DFT results

[r2SCAN+D3(BJ)] GaTe [R3m]: density = 5.398 g/cm3, mean distance to the closest neighbouring atom = 2.545 Å, length of lattice vector a = 4.070 Å, c = 25.39 Å, average distance from the Te site to its 3 nearest neighbors = 2.665 Å; vs measured: GaTe (monoclinic, C2/m): density = 5.44 g/cm³
[r2SCAN+D3(BJ)] ordered HfS1.75Se0.25 [P3m1]: density = 6.178 g/cm3, mean distance to the closest neighbouring atom = 2.545 Å, length of lattice vector a = 3.636 Å, c = 23.88 Å, average distance from the Hf site to its 6 nearest neighbors = 2.550 Å
[PBE] In2Al3BN6 [Cm]: density = 4.909 g/cm3, mean distance to the closest neighbouring atom = 1.840 Å, length of lattice vector a = 11.71 Å, lattice parameter b = 3.164 Å, c = 7.665 Å, ∠(a, c) of the conventional cell = 105.0 deg
[rev-vdW-DF2] Sn3SO6 [P21/m]: density = 5.186 g/cm3, mean distance to the closest neighbouring atom = 1.844 Å, length of lattice vector a = 7.042 Å, lattice parameter b = 5.584 Å, c = 8.029 Å, ∠(a, c) of the conventional cell = 100.8 deg; vs measured: Sn3SO6 (orthorhombic): density = 4.51 g/cm³ (calculated from X-ray cell)
[PBE] MoMnHgAl9 [P-6m2]: density = 4.840 g/cm3, mean distance to the closest neighbouring atom = 2.613 Å, length of lattice vector a = 8.661 Å, c = 3.139 Å, average distance from the Hg site to its 14 nearest neighbors = 3.250 Å
[PBE] β-MoSi2 [P6422]: density = 6.205 g/cm3, mean distance to the closest neighbouring atom = 2.571 Å, length of lattice vector a = 4.618 Å, c = 6.614 Å, average distance from the Mo site to its 10 nearest neighbors = 2.632 Å; vs measured: density = 6.32 g/cm³ (β, CrSi2 type), a = 4.64 Å
[r2SCAN] SnWO5 [C2]: density = 7.607 g/cm3, mean distance to the closest neighbouring atom = 1.902 Å, length of lattice vector a = 12.73 Å, lattice parameter b = 4.845 Å, c = 5.564 Å, ∠(a, c) of the conventional cell = 103.3 deg
[PBE] HfNb3Si4 [Pmm2]: density = 7.216 g/cm3, mean distance to the closest neighbouring atom = 2.628 Å, length of lattice vector a = 3.593 Å, lattice parameter b = 7.667 Å, c = 4.758 Å, average distance from the Nb site to its 12 nearest neighbors = 2.888 Å
[PBE+D3(BJ)] WPtS3Te [P3m1]: density = 8.536 g/cm3, mean distance to the closest neighbouring atom = 2.471 Å, length of lattice vector a = 3.362 Å, c = 11.98 Å, average distance from the Pt site to its 6 nearest neighbors = 2.428 Å
[PBE] B20 CoSi [P213]: density = 6.648 g/cm3, mean distance to the closest neighbouring atom = 2.316 Å, length of lattice vector a = 4.430 Å, average distance from the Si site to its 13 nearest neighbors = 2.544 Å; vs measured: density = 6.56 g/cm³ (300 K), a = 4.438 Å (cubic chiral CoSi (B20))
[PBE] ordered Mg0.25Zn0.75Se [Cm]: density = 4.549 g/cm3, mean distance to the closest neighbouring atom = 2.496 Å, length of lattice vector a = 15.20 Å, lattice parameter b = 4.101 Å, c = 7.104 Å, ∠(a, c) of the conventional cell = 117.8 deg
[PBE] Si2GeP4 [P21/m]: density = 2.660 g/cm3, mean distance to the closest neighbouring atom = 2.272 Å, length of lattice vector a = 9.786 Å, lattice parameter b = 3.727 Å, c = 9.931 Å, ∠(a, c) of the conventional cell = 119.4 deg
[r2SCAN] La5In3 [P63/mcm]: density = 6.167 g/cm3, mean distance to the closest neighbouring atom = 3.343 Å, length of lattice vector a = 9.482 Å, c = 7.186 Å, average distance from the In site to its 11 nearest neighbors = 3.595 Å
[PBEsol] Sr2HfTiO6 [P4/mmm]: density = 6.437 g/cm3, mean distance to the closest neighbouring atom = 2.130 Å, length of lattice vector a = 4.015 Å, c = 7.962 Å, average distance from the Ti site to its 6 nearest neighbors = 1.976 Å
[PBEsol] Ta2WCN2 [P3m1]: density = 15.32 g/cm3, mean distance to the closest neighbouring atom = 2.192 Å, length of lattice vector a = 2.920 Å, c = 8.597 Å, average distance from the W site to its 6 nearest neighbors = 2.177 Å
[PBE] ordered AlSb0.5As0.5 [P3m1]: density = 3.893 g/cm3, mean distance to the closest neighbouring atom = 2.544 Å, length of lattice vector a = 4.215 Å, c = 6.948 Å, average distance from the Al site to its 4 nearest neighbors = 2.591 Å
[PBE] YNi5 [P6/mmm]: density = 7.767 g/cm3, mean distance to the closest neighbouring atom = 2.495 Å, length of lattice vector a = 4.882 Å, c = 3.960 Å, average Ni-site bond length (first coordination sphere) = 2.434 Å; vs measured: density = 7.76 g/cm³ (CaCu5 type, X-ray density from lattice constants), a = 4.879 Å (CaCu5 type, powder, 293 K, X-ray diffraction)
[LDA] Sr2BiTaO6 [I4/m]: density = 7.735 g/cm3, mean distance to the closest neighbouring atom = 2.119 Å, length of lattice vector a = 5.784 Å, c = 8.487 Å, average distance from the Sr site to its 8 nearest neighbors = 2.725 Å
[PBE+D3(BJ)] CuSnO2 [P4mm]: density = 5.895 g/cm3, mean distance to the closest neighbouring atom = 2.035 Å, length of lattice vector a = 3.858 Å, c = 4.056 Å, average distance from the Cu site to its 4 nearest neighbors = 1.959 Å
[PBEsol] LaWP3 [R-3c]: density = 6.909 g/cm3, mean distance to the closest neighbouring atom = 2.499 Å, length of lattice vector a = 6.920 Å, c = 14.45 Å, average distance from the P site to its 2 nearest neighbors = 2.398 Å
[PBEsol] In2AlP3 [P3m1]: density = 4.090 g/cm3, mean distance to the closest neighbouring atom = 2.449 Å, length of lattice vector a = 4.059 Å, c = 9.949 Å, average distance from the P site to its 4 nearest neighbors = 2.487 Å
[PBE] LuIn3 [Pm-3m]: density = 8.763 g/cm3, mean distance to the closest neighbouring atom = 3.265 Å, length of lattice vector a = 4.617 Å, average distance from the Lu site to its 12 nearest neighbors = 3.265 Å; vs measured: a = 4.553 Å (diffraction)
[PBEsol] ordered Ga0.2Al0.8As [Imm2]: density = 4.006 g/cm3, mean distance to the closest neighbouring atom = 2.458 Å, length of lattice vector a = 4.020 Å, lattice parameter b = 20.08 Å, c = 5.673 Å, average distance from the As site to its 4 nearest neighbors = 2.459 Å
[PBEsol] ReGe2 [I4/mmm]: density = 12.48 g/cm3, mean distance to the closest neighbouring atom = 2.675 Å, length of lattice vector a = 3.272 Å, c = 8.240 Å, closest interatomic contact involving rhenium = 2.675 Å